r2SCAN gives CuZnHgBO₄ [I4̄, tetragonal] a net magnetic moment of 0.0 μB/atom. vdW-DF2 predicts that Ba₂SrRuO₆ [I4/m, tetragonal] (under biaxial strain of -0.5% in the (001) plane) (remark: not the ground state) has a net magnetic moment of 0.2 μB/atom. r2SCAN predicts that corundum-type V2O3 [R-3c] (+2.4% uniaxial strain along [0001], other dimensions held) has a net magnetic moment of 0.8 μB/atom. HSE12s predicts that B2 cobalt monosilicide (uniaxially strained by +1% along [001], zero transverse strain) has a net magnetic moment of 0.5 μB/atom. WC predicts that CrRh₄ [I4/m, tetragonal] (uniaxial strain ε = +1% along [100]) has a net magnetic moment of 0.3 μB/atom. r2SCAN+rVV10 gives ordered VI₀.₇₅Br₁.₂₅ [Cm, monoclinic] (remark: not the ground state) a net magnetic moment of 1.0 μB/atom. HSE06 predicts that CoSnCl4F2 [P-1] has a net magnetic moment of 0.4 μB/atom. r2SCAN predicts that YMn2In [R3m] (remark: doubtful: it relaxed to a cell whose proportions differ from the given one's by over 8%) has a net magnetic moment of 1.8 μB/atom. OFR2 predicts that CrMn2Ru [Fm-3m] (on the lattice of CrMn2Ni) (remark: doubtful) has a net magnetic moment of 1.0 μB/atom. BEEF-vdW predicts that Ba₆CoNi₂Ge₃ [Cm, monoclinic] has a net magnetic moment of 0.1 μB/atom. In experiments on unstrained FePt (P4/mmm), the net moment is 1.7 μB/atom. r2SCAN-L predicts that iron platinum [P4/mmm, tetragonal] (keeping the TaPt lattice) has a net magnetic moment of 1.7 μB/atom. LDA gives CoNiZnSi [F4̄3m, cubic] (remark: doubtful) a net magnetic moment of 0.0 μB/atom. r2SCAN gives rhombohedral perovskite praseodymium aluminate a net magnetic moment of 0.4 μB/atom. PBEsol predicts that TaIrCoNi [I4̄m2, tetragonal] has a net magnetic moment of 0.2 μB/atom. HSE06 gives theta-manganese mononitride [I4/mmm, tetragonal] (uniaxial strain ε = +3% along [110]) a net magnetic moment of 0.0 μB/atom. r2SCAN+rVV10 gives Na2NiO2 [R-3m] a net magnetic moment of 0.3 μB/atom. HSE12s predicts that FeRhCoSi [F-43m] (+2% uniaxial strain along [001], other dimensions held) has a net magnetic moment of 1.5 μB/atom. AM05 predicts that potassium hexafluoroosmate(V) [R3̄, rhombohedral] has a net magnetic moment of 0.4 μB/atom. LDA gives Fe₂Ni₄MgHgN₂ [I4/mmm, tetragonal] a net magnetic moment of 0.4 μB/atom. HSE06 gives W₂Mo₄CoRu₃ [Amm2, orthorhombic] a net magnetic moment of 0.3 μB/atom. LDA gives Zr8Fe3Ge [P422] a net magnetic moment of 0.1 μB/atom. LDA gives NiGaAl [F-43m] (on the lattice of CuGaAl) a net magnetic moment of 0.0 μB/atom. vdW-DF-C09 predicts that Na2MnSnI6 [R3] has a net magnetic moment of 0.5 μB/atom. Experimentally, Fe0.6Ni0.4 (alloy, Fm-3m) has a saturation moment per atom of 1.82 μB. PBEsol predicts that Ni₂Fe₃ [Immm, orthorhombic] has a net magnetic moment of 1.7 μB/atom. PBEsol gives VPdSb [F4̄3m, cubic] (under 2.5 GPa) a net magnetic moment of 0.7 μB/atom. OFR2 gives AgNi₂VS₄ [P4̄2m, tetragonal] a net magnetic moment of 0.2 μB/atom. r2SCAN gives Tl₂VF₆ [Fm3̄m, cubic] (uniaxial strain ε = +0.8% along [111]) a net magnetic moment of 0.1 μB/atom. PBEsol+SOC predicts that Pt₈Ni₂ZnHg [I4/mmm, tetragonal] has a net magnetic moment of 0.2 μB/atom. WC gives VAu₂ [I4/mmm, tetragonal] (remark: not the ground state) a net magnetic moment of 0.6 μB/atom. r2SCAN predicts that MgMnCo₂ [P4/mmm, tetragonal] (under biaxial strain of -0.75% in the (001) plane) has a net magnetic moment of 1.0 μB/atom. r2SCAN gives Na₂Rh [Fm3̄m, cubic] a net magnetic moment of 0.3 μB/atom. AM05 predicts that Ag₂NiGeS₄ [I4̄, tetragonal] has a net magnetic moment of 0.2 μB/atom.